DFT results

[PBEsol+D3] rhombohedral SnLa2BaO6 (R3): computed minimum direct energy gap = 3.230 eV
[HSEsol] rhombohedral AlZnAsS (R3m), +2% (10-10) biaxial strain: computed minimum direct energy gap = 1.860 eV
[r²SCAN] hexagonal Ga2TeSe (P-6m2): computed minimum direct energy gap = 0.658 eV; vs expt.: GaTe0.5Se0.5 (alloy, monoclinic, C2/m): band gap 1.8 eV (nanostructure, photoluminescence)
[HSEsol+SOC] trigonal Zn3HgCd2S6 (P3m1), -1% (10-10) biaxial strain: computed minimum direct energy gap = 1.759 eV
[mBJ] GeSe2 (P3121): computed minimum direct energy gap = 1.843 eV; vs expt.: GeSe2 (P21/c): band gap 2.74 eV (at an unstated temperature)
[B3LYP] orthorhombic TiLi2K2Se4 (C222), [100], [001] shear strain component = +0.75%: computed minimum direct energy gap = 3.076 eV
[r²SCAN+D3(BJ)-ATM] orthorhombic calcium indium sulfide (CaIn2S4) (Cccm), constrained to the CaGa2S4 lattice: computed minimum direct energy gap = 2.687 eV; vs expt.: unstrained CaIn2S4 (Fd-3m): band gap 1.98 eV
[HSE06+D3(BJ)] Sb2S2Te (R-3m), +1.5% biaxial strain in the (0001) plane: computed minimum direct energy gap = 1.222 eV
[SCAN+rVV10] tetragonal ZnTl2GeS4 (I-42m): computed minimum direct energy gap = 0.869 eV
[HSE06] monoclinic SnCd2Cs2Te4 (C2/m), -1% axial strain in the [100] direction: computed minimum direct energy gap = 1.921 eV
[SCAN0] tetragonal ZnCdMg2O4 (P-4m2), pressure: 6 GPa: computed minimum direct energy gap = 3.979 eV
[HSE06] orthorhombic KCsS2 (Imm2), constrained to the CsRbS2 lattice: computed minimum direct energy gap = 2.985 eV
[HSE06] tetragonal CdCuAgSiSe4 (I-4), +2.4% axial strain in the [110] direction: computed minimum direct energy gap = 1.290 eV, total energy per atom referenced to zero strain = 2.595 meV atom⁻¹, longitudinal stress in uniaxial tension (+) or compression (−) = 1.432 GPa
[MS-B86bl] GaAlN2 (I-42d): computed minimum direct energy gap = 3.010 eV
[HISS] tetragonal CuAg2SbTe4 (I-42m) (remark: doubtful): computed minimum direct energy gap = 0.337 eV
[r²SCAN+D3(BJ)-ATM] rhombohedral Ag3K2RbSb2 (R-3m): computed minimum direct energy gap = 1.449 eV
[B3PW91] orthorhombic strontium disulfide (SrS2) (Immm): computed minimum direct energy gap = 3.130 eV
[B3LYP] tetragonal YLiSe2 (P4/mmm): computed minimum direct energy gap = 1.526 eV
[HSE06] monoclinic K2H2Se (C2/c): computed minimum direct energy gap = 4.455 eV
[WC] trigonal GaSiCN (P3m1), constrained to the AlSiCN lattice: computed minimum direct energy gap = 3.176 eV
[HSE06+D3] orthorhombic Cl3F (Cmc21), pressure: 8 GPa: computed minimum direct energy gap = 4.168 eV
[LDA] tetragonal cadmium monosulfide (CdS) (P42/mnm), -3.6% axial strain in the [110] direction: computed minimum direct energy gap = 0.857 eV; vs expt.: unstrained CdS (P63mc): band gap 2.5 eV (298 K)
[optB88-vdW] Na3LiSr2O4 (Cm): computed minimum direct energy gap = 2.906 eV
[optPBE-vdW] rhombohedral LuH2I (R-3m): computed minimum direct energy gap = 2.069 eV
[mBJ] trigonal HgCdMg2Te4 (P3m1), +2% (0001) biaxial strain: computed minimum direct energy gap = 1.120 eV
[r²SCAN] GeSi3 (Pmma): computed minimum direct energy gap = 0.768 eV
[MGGAC] monoclinic InAlSc2O6 (P21/c): computed minimum direct energy gap = 5.404 eV
[PBEsol] CsRbGeBr4 (I4mm), +2% biaxial strain in the (110) plane, other dimensions held: computed minimum direct energy gap = 1.130 eV
[r²SCAN] rhombohedral Cd4MgS2Se3 (R3m), -4.5% axial strain in the [0001] direction: computed minimum direct energy gap = 1.460 eV
[HSE06] trigonal B3As2Sb (P3m1), -0.75% (10-10) biaxial strain: computed minimum direct energy gap = 2.262 eV
[r²SCAN+D3(BJ)-ATM] monoclinic MgGeP2O8 (C2/m): computed minimum direct energy gap = 4.467 eV
[r²SCAN0] orthorhombic SnSi9 (Imm2) (remark: doubtful): computed minimum direct energy gap = 1.628 eV